We ran r²SCAN on LiCu4Sn (space group F-43m) and found that its cell volume per atom is 13.8 A^3/atom.
We ran r²SCAN on La3Co2Ge2H3O (space group Imm2) and found that its cell volume per atom is 16.4 A^3/atom.
We ran r²SCAN+rVV10 on WMo3As8Te8 (space group P3m1) and found that its cell volume per atom is 25.9 A^3/atom.
We ran r²SCAN on BiIn2GaO5 (space group P-6m2) and found that its cell volume per atom is 13.8 A^3/atom.
We ran r²SCAN on Bi2ThO4F2 (space group C2/c) and found that its cell volume per atom is 15.8 A^3/atom.
When Ga8Bi3Sb5 (space group Pm) is calculated with r²SCAN+rVV10, the cell volume per atom is 29.5 A^3/atom.
When HgInSbTe (space group I212121) is calculated with r²SCAN, the cell volume per atom is 35.8 A^3/atom.
When MgGe3Te4 (space group Pm-3m) is calculated with r²SCAN+rVV10, the cell volume per atom is 26.1 A^3/atom.
When ScTaB4 (space group Pbam) is calculated with r²SCAN, the cell volume per atom is 10.2 A^3/atom.
We ran r²SCAN+rVV10 on MgHgTe2 (space group I-42d) and found that its cell volume per atom is 34.0 A^3/atom.
When VFeB3 (space group Cmcm) is calculated with r²SCAN, the cell volume per atom is 7.8 A^3/atom.
We ran r²SCAN on NiCu3Be4 (space group Im-3m) and found that its cell volume per atom is 9.3 A^3/atom.
When YSc7O4 (space group R3m) is calculated with PBEsol, the cell volume per atom is 15.7 A^3/atom.
We ran r²SCANh on Cd8ZrTi7O24 (space group R3) and found that its cell volume per atom is 11.4 A^3/atom.
We ran PBEsol on Sn3As4 (space group R-3m) and found that its cell volume per atom is 23.4 A^3/atom.
When HfNb4Mo (space group Pmma) is calculated with r²SCAN, the cell volume per atom is 18.2 A^3/atom.
When Cs2W3Mo3Te3Se3 (space group P-6) is calculated with r²SCAN+rVV10, the cell volume per atom is 27.6 A^3/atom.
When NdInO3 (space group P63cm) is calculated with r²SCAN+rVV10, the cell volume per atom is 15.0 A^3/atom.
Experiment gives AgAsS2 (C2/c) a volume of 20.81 Å³/atom (diffraction). When smithite (AgAsS2) is calculated with r²SCAN+rVV10, the cell volume per atom is 20.8 A^3/atom.
We ran r²SCAN on Li2Ni6RhH9 (space group P-31m) and found that its cell volume per atom is 6.6 A^3/atom.
When ScAuSi (P-6m2) is measured, the volume is 17.42 Å³/atom (diffraction). When ScAuSi (space group F-43m) is calculated with r²SCAN, the cell volume per atom is 19.2 A^3/atom.
We ran r²SCAN+rVV10 on Ba3Ag8 (space group P-6m2) and found that its cell volume per atom is 27.3 A^3/atom.
When YAcO3 (space group Pnma) is calculated with PBE0, the cell volume per atom is 15.9 A^3/atom.
When Ti2SiTe2 (space group R-3m) is calculated with optB86b-vdW, the cell volume per atom is 22.0 A^3/atom.